We ran r2SCAN on MnNa2Br2Cl2 (Cmmm) and found that its atomic volume is 26 Å³ per atom.
When Sb4H3Cl9 (Pm) is calculated with r2SCAN, the high-frequency relative permittivity is 3.29.
We ran r²SCAN+U on Mo4HgNa11F22 (P1) and found that its magnetic moment per atom is 0.0 Bohr magnetons per atom.
Experimentally, Pt3Sc (Pm-3m) has a volume of 15.50 Å³/atom (diffraction). When L12 Pt3Sc (Pm-3m) is calculated with PBE, the atomic volume is 16 Å³ per atom.